Calculations on Ga$_2$ScN$_3$ (space group P6$_3$mc) with GGA-PBE yield a theoretical max. energy gap near E$_F$ of 2.080 eV and a theoretical HOMO-LUMO energy gap ΔE$_{HL}$ of 2.080 eV.
With GGA-PBE, we obtain for a $\mathrm{Va_{O}}^{0}$ center in CuO (space group P4$_2$/mmc) (32 atoms per supercell) a mean outward displacement of first-shell atoms from the defect site of -0.150 Å and a max. displacement of host atoms of 0.153 Å.
Calculations on defect chalcopyrite CdGa$_2$Se$_4$ (space group I$\bar{4}$) with HSE06@PBE yield a theoretical band gap of 2.3 eV. Experimentally, CdGa2Se4 (I-4) has a band gap of 2.47 eV (powder, 295 K, diffuse reflectance).
With PET-OMat-S (machine-learned potential), we obtain for a (110)-oriented surface of chalcopyrite CuInS$_2$ (space group I$\bar{4}$2d) (3.9 Å thick) an E$_{surf}$ of 0.3 J/m².
With MACE-MPA-0+D3(BJ) (machine-learned potential), we obtain for an atomically thin sheet of ordered W$_{0.5}$Mo$_{0.5}$Te$_2$ (space group Cm) (2 monolayers) a cleavage energy of 0.6 J/m².
Calculations on Ta$_3$Fe (space group Fm$\bar{3}$m) with EAM (force field) yield a θ$_D$^el of 225.7 K.
Calculations on a (110)-oriented surface of B2 RbCl (8.2 Å thick) with PBEsol+D3 yield an electron affinity χ of 0.5 eV. In the lab, RbCl (Fm-3m) shows an electron affinity of 0.5 eV (film, photoelectric yield with synchrotron radiation).
With HSE06@PBE, we obtain for a (11$\bar{2}$0)-oriented surface of Cd$_2$PI (space group P3m1) (8.7 Å thick) an electron affinity χ of 3.7 eV.
Calculations on BaHf2O6Sr (space group I-42m, no. 121) with GGA-PBE (remark: doubtful: it includes the strain energy of another functional's geometry) yield a ΔE$_f$ of -3.4 eV/atom.
With GGA-PBE, we obtain for Ti$_2$ZrVO$_8$ (space group C222) a ΔE$_f$ of -2.9 eV/atom.
Calculations on a (110)-oriented surface of RhPtAl$_2$ (space group P4/mmm) (6.6 Å thick) with GGA-PBEsol (remark: doubtful: it includes the strain energy of another functional's geometry) yield an E$_{surf}$ of 1.4 J/m².
Calculations on a (0001)-oriented surface of hexagonal close-packed Ni (16.1 Å thick) with DFT-LDA yield a vacuum work function of 5.5 eV. Experimentally, Ni (Fm-3m) has a work function of 4.9 eV (approximate value, surface cleanliness uncertain).
Calculations on the (100) surface of Nb5V2 (space group C2/m) (9.3 Å film) with r²SCAN yield a mean density of states in a window of roughly ±0.2 eV centred on E$_F$ of 1.103 states/eV per atom.
Calculations on SnGeSi$_2$O$_8$ (space group C2) with SevenNet-0+D3(BJ) (machine-learned potential) yield a VRH shear modulus G of 21.06 GPa, a Young's modulus E in the Hill approximation of 44.14 GPa, a maximum phonon frequency at Γ (simulation cell) of 1035 cm-1 and an alloy formation enthalpy from the C2221 parent compounds GeSiO$_4$ and SnSiO$_4$ of 0.848 meV per atom.
With GGA-PBEsol, we obtain for TaWMo (space group I4mm) a mean density of states in a window of roughly ±0.4 eV centred on E$_F$ of 0.425 states/eV per atom.
With RPBE+D3, we obtain for a $\mathrm{Cl_{S}}$ center (site 2 of 2) in 4H-SnS$_2$ (site fraction 1/16) a theoretical HOMO-LUMO energy gap ΔE$_{HL}$ of 0.000 eV.
Calculations on a (001)-oriented surface of rutile GeO$_2$ (7.2 Å thick) with GGA-PBEsol yield an electron affinity χ of 6.5 eV.
Calculations on a neutral Hf vacancy (site 3 of 4) in a sheet of Hf6Ta2TeSSe14 (24-atom cell) with GGA-PBE yield a vacuum work function of 5.7 eV.
Calculations on a (100)-oriented surface of TaMo (space group Cmmm) (6.4 Å thick) with GGA-PBE yield a vacuum work function of 3.9 eV.
Calculations on Ga$_3$AlB$_2$AsSb$_5$ (space group Cm) with DFT-LDA yield a V/N of 23 Å^3/atom.
With HSE06@PBE, we obtain for InGaAlAs$_3$ (space group Imm2) a theoretical band gap of 1.2 eV.
With revTPSS, we obtain for Ti$_2$NbVSi$_8$ (space group Pmm2) a mean density of states in a window of roughly ±0.4 eV centred on E$_F$ of 0.421 states/eV per atom.
Calculations on a (001)-oriented surface of B20 PtAl (space group P2$_1$3) (9.8 Å thick) with r²SCAN yield a mean density of states in a window of roughly ±0.2 eV centred on E$_F$ of 0.274 states/eV per atom.
With RPBE, we obtain for a neutral H interstitial in cubic Ag2O (space group Pn-3m) (24-atom cell, O-rich) (remark: doubtful: it includes the strain energy of another functional's geometry) an E$_{form}$ of 0.0 eV.
With GGA-PBE, we obtain for a $\mathrm{In_{Zn}}$ center in ZnSe (space group I$\bar{4}$m2) (25% In doping, -1% biaxial strain in the (001) plane) a length of lattice vector a of 4.012 Å, a c lattice constant of 6.255 Å, an average bond length at the dopant site (4 nearest neighbors) of 2.750 Å and a per-atom volume change ΔV/V$_0$ of 7.955 %.
Calculations on MgSn$_2$Pb$_2$Se$_3$Te$_2$ (space group Cm) with mBJ yield a conduction-band effective mass of 0.31 m₀.
With GGA-PBEsol, we obtain for RbFe$_2$As$_2$ (space group I4/mmm) a mean density of states in a window of roughly ±0.2 eV centred on E$_F$ of 0.823 states/eV per atom, a spin polarization P close to the Fermi level of -65.55 % and a maximum spin magnetic moment on a single atom of 0.845 μ_B.
With PET-OMat-S (machine-learned potential), we obtain for a (110)-oriented surface of rock-salt NaCl (space group Fm$\bar{3}$m) (7.9 Å thick) an E$_{surf}$ of 0.3 J/m². When NaCl (Fm-3m) is measured, the surface energy is 0.3 J/m² (in air, splitting).
Calculations on NbTa2Si6 (space group C222) with WC yield a mean density of states in a window of roughly ±0.4 eV centred on E$_F$ of 0.309 states/eV per atom.
Calculations on Pb2TeSe (space group P4/mmm) with PW91 (remark: doubtful: the cell and its end members may not have kept one structure) yield an alloy formation enthalpy from the Fm$\bar{3}$m parent compounds PbSe and PbTe of 30.76 meV per atom.
Calculations on Ca$_3$GaAl$_2$Sb (space group Imm2) with DFT-LDA (remark: doubtful: it includes the strain energy of another functional's geometry) yield a ΔE$_f$ of -0.5 eV/atom.
Calculations on a (110)-oriented surface of chalcopyrite ZnSnSb$_2$ (4.4 Å thick) with AM05 yield an electron affinity χ of 4.1 eV.